DFT results

[r2SCAN] Co2GdSi2 (I4/mmm): average vacancy-set energy = 2.45 eV
[r2SCAN+D4] (001)-oriented Sb3AsTe6 surface (P21/m): surface formation energy = 0.19 J/m²
[the study of doping limits (r2SCAN+rVV10, against HSE06's band edges)] arsenic selenide (C2/m): n-type doping limit below the CBM = 0.286 eV, p-type doping limit relative to the valence band maximum = -0.17 eV
[HSE06] KC3O4N3 (P21/m): computed electronic band gap = 4.38 eV
[r2SCAN] (201)-oriented L10 PtNi surface: electron work function = 4.76 eV
[r2SCAN] Ti3HgN2 (P63/mmc): formation energy = -1.40 eV per atom
[r2SCAN] Ni2ScAs2 (P4/nmm): formation energy = -0.68 eV per atom
[PBEsol against the same mixture relaxed again] Sn3Nb12Ti (Pmmm), compare: mixture: PBEsol decomposition energy ΔE_decomp (compound minus competing-phase mixture) = 1 meV/atom
[r2SCAN+rVV10] Rb2CO3 (P21/c): atomic volume = 17.2 Å^3/atom; vs expt.: volume 17.98 Å³/atom (diffraction)
[GW (G0W0 from r2SCAN)] tetragonal bismuth oxide bromide (P4/nmm), start: r²SCAN: computed electronic band gap = 3.54 eV; vs expt.: band gap 2.7 eV (matlockite, approximate value)
[r2SCAN] Au4La3Li4 (Immm): shear modulus of elasticity = 17 GPa, Young's modulus of elasticity = 47 GPa
[r2SCAN] InPd2Ba (Pmmn), neutral Ba monovacancy (VBa): change in net magnetic moment per vacancy = 0.00 μ_B
[optB86b-vdW] InSbSe (Pm): interlayer sliding barrier = 1.46 meV/Å^2, sliding barrier ΔE_slide (larger value if there are two inequivalent gaps) = 1.46 meV/Å^2
[r2SCAN] CrSc15C8 (P3m1): atomic volume = 17.7 Å^3/atom
[r2SCAN+rVV10] NbCuO3F (P-1): computed electronic band gap = 1.13 eV
[r2SCAN+rVV10] Pt8Zr (I4/mmm): computed electronic band gap = 0.00 eV